Calculated properties

PBEsol, with the gap widened to HSE06's gives AgCdInS₃ (space group Cm, no. 8) a high-frequency dielectric constant with the band gap corrected to the HSE06 value of 6.4 and a static dielectric constant with the band gap corrected to the HSE06 value of 10.0.

r2SCAN meta-GGA gives Sr-åkermanite (Sr₂MgSi₂O₇) (space group P-42₁m, no. 113) a highest Γ-point phonon frequency without LO–TO splitting of 1007 cm^-1, a phonon frequency ω of the strongest Raman-active mode with 120 < ω < 400 cm⁻¹ of 314 cm^-1, a scattering efficiency S of the strongest band at Raman shifts from 120 to 400 cm⁻¹ of 11.3 10⁻⁹ per cm and steradian, a fraction of the full spectrum's integrated Raman intensity due to the strongest line from 120 to 400 cm⁻¹ of 16 % and a differential Raman cross-section per unit volume summed over all non-LO lines between 120 and 400 cm⁻¹ of 21.2 10⁻⁹ per cm and steradian. Measurements on it find a highest zone-centre phonon of 1006 cm⁻¹ (powder, FT-IR absorption in KBr discs).

r2SCAN meta-GGA gives wurtz-stannite Ag2HgGeS4 (space group Pmn21) a D_calc of 5.54 g/cm³, an energy above the lowest-energy combination of other phases of -6 meV/atom and a cohesive energy of the solid of 3.03 eV/atom. Experiment gives Ag2HgGeS4 (orthorhombic) a density of 5.629 g/cm³ (calculated from X-ray cell).

r2SCAN+rVV10 gives the (11-1) surface of WCl4 (space group C2/m) a surface energy σ of 0.3 J/m2.

HSE06, on the structure from r2SCAN+rVV10, of the electrons alone, at long wavelengths gives KSbS₂ (space group C2/c, no. 15) a HSE06 birefringence of 0.692 and a HSE06 refractive index of 2.266.

r2SCAN meta-GGA gives Mg₂NbN₃ (space group P2₁/c, no. 14) (temperature: 300) a lattice thermal conductivity along the most conductive direction at 300 K (BTE, r2SCAN) of 7.37 W/m-K, a lattice contribution to the thermal conductivity at 300 K (directional average, single isotope per element, r2SCAN + BTE) of 6.89 W/m-K, a four-phonon scattering fraction for heat-carrying modes at 300 K from the Boltzmann transport equation with r2SCAN of 6.5 %, a MFP below which phonons contribute 50% of κ_lat at 300 K (r²SCAN, BTE) of 58.2 nm, a r2SCAN-BTE κ_l ∥ a at 300 K of 6.47 W/m-K and a BTE-calculated b-direction phonon thermal conductivity κ_ph at 300 K in r2SCAN of 7.37 W/m-K.

phonons at Γ and the response to a field (r2SCAN+rVV10) gives Sc2GeI2 (space group R-3m) a low-frequency dielectric constant used as input to AMSET of 20.1 and an effective phonon energy for polar optical scattering of 31 meV.

r2SCAN meta-GGA predicts that Th2Sb3Se (space group P4mm) has a mean atomic volume of 29 Å^3/atom.

r2SCAN meta-GGA gives YAu₈Al₄ (space group I4/mmm, no. 139) a D_calc of 12.86 g/cm³, an energy above the lowest-energy combination of other phases of 19 meV/atom, a cohesive energy of the solid of 4.03 eV/atom and a DOS at the Fermi level of 0.36 per eV per atom.

r2SCAN meta-GGA predicts that PdS₂ (space group C2/c, no. 15) has a net spin moment of 0.0 μB per atom.

r2SCAN meta-GGA predicts that a (100)-oriented Ti₃Cu₂O surface (space group P4₁32, no. 213) has a surface energy σ of 2.1 J/m2.

Slack's formula on r2SCAN's elastic constants predicts that MgAl₂O₄ spinel (space group Fd-3m, no. 227) has a lattice thermal conductivity estimated with the Slack equation at 300 K of 17.8 W/m-K. In the lab, it shows a thermal conductivity of 0.15 W/(cm K) (spinel, single crystal, 298 K).

strained cells' levels (r2SCAN, without spin-orbit coupling) gives Cu3VTe4 (space group P-43m) a DP constant for holes of 0.9 eV.

r2SCAN meta-GGA predicts that Cr₂UO₆ (space group P-31m, no. 162) has a position of the strongest infrared absorption line of 457 cm^-1, an integrated molar absorption coefficient of the strongest IR line of 4136 km/mol per formula unit, a summed intensity of all IR-active modes per unit volume of 110.37 km/mol per Å³, an IR intensity ratio I_max/ΣI of 38 % and a highest Γ-point phonon frequency without LO–TO splitting of 707 cm^-1.

r2SCAN+rVV10 predicts that RbGe₃As₃ (space group Pnma, no. 62) has a mean atomic volume of 26 Å^3/atom.

Boltzmann equation in r2SCAN predicts that CaAs₂O₆ (space group P-31m, no. 162) has a coherence fraction κ_C/(κ_P + κ_C) at 300 K from r2SCAN BTE calculations of 1.91 %, a ratio of largest to smallest principal lattice thermal conductivity at 300 K from the phonon Boltzmann equation at the r²SCAN level of 2.79, a lattice thermal conductivity along the least conductive direction at 300 K (BTE, r2SCAN) of 7.81 W/m-K, an average relative linewidth ⟨Γ/ω⟩ at 300 K from the r2SCAN phonon Boltzmann equation of 0.85 % and a r2SCAN direction-averaged lattice thermal conductivity κ_L at 300 K of 17.1 W/m-K.